Calculations on Cu3 Mo1 Ti3 in R3m (at 1.5 GPa) with MACE-MPA-0 (machine-learned potential) yield an atomic volume of 15 Å³ per atom.
Calculations on In6 S7 in P21/m (under uniaxial strain of -1.6% in the [010] direction) with PET-MAD-S 1.6 (machine-learned potential) yield an atomic volume of 23 Å³ per atom. In experiments on unstrained In6 S7 (P21/m), the volume is 22.86 Å³/atom (diffraction).
With r2SCAN, we obtain for In3 N7 Sc4 in I4/mmm ((001) in-plane biaxial strain of +0.5%) an atomic volume of 12 Å³ per atom.
With HSE06, we obtain for C4 Hf5 P1 in Immm an atomic volume of 14 Å³ per atom.
Calculations on Co3 Ni1 Zr2 in R-3m with r2SCAN yield an atomic volume of 13 Å³ per atom.
With PBEsol, we obtain for ordered AuCd0.5Zn0.5 in P4/mmm (relaxed from Cmmm) an atomic volume of 17 Å³ per atom.
With LDA, we obtain for F4 Sn1 in C2/c an atomic volume of 11 Å³ per atom. Experiment gives F4 Sn1 (I4/mmm) a volume of 13.01 Å³/atom (diffraction).
Calculations on ordered Hg0.75Zn0.25S in Amm2 with PBEsol yield an atomic volume of 24 Å³ per atom.
Calculations on titanite-type CaGe2O5 in C2/c with rigid-ion Morse (force field) yield an atomic volume of 12 Å³ per atom. In experiments on CaGe2O5 (P1), the volume is 11.28 Å³/atom (diffraction).
Calculations on ordered Ga0.5Al0.5Bi in Aem2 with PBEsol yield an atomic volume of 32 Å³ per atom.
With vdW-DF2, we obtain for C20H20F6O4PS12 in P-1 (at 6 GPa) an atomic volume of 10 Å³ per atom. Measurements on C20H20F6O4PS12 (P-1) at ambient pressure find a volume of 12.20 Å³/atom (293 K, diffraction).
With LDA, we obtain for α-MoB2 in P6/mmm (+0.5% uniaxial strain along [1-100]) an atomic volume of 8 Å³ per atom. As measured, unstrained MoB2 (P6/mmm) has a volume of 8.36 Å³/atom (diffraction).
With r2SCAN+rVV10, we obtain for Nb1 S1 Te1 in Cm an atomic volume of 24 Å³ per atom.
Calculations on Hf1 Se6 Ti2 in P-31m (P-31m configuration, 33% heteroatomic pairs) with r2SCAN+D3(BJ) yield an atomic volume of 23 Å³ per atom.
With PET-OMat-S (machine-learned potential), we obtain for ordered SrAu5Al0.5Ga0.5 in P-4m2 (under uniaxial strain of -1% in the [001] direction) an atomic volume of 20 Å³ per atom.
With HSE06, we obtain for Ca1 S1 Se1 Zn1 in P63mc an atomic volume of 27 Å³ per atom.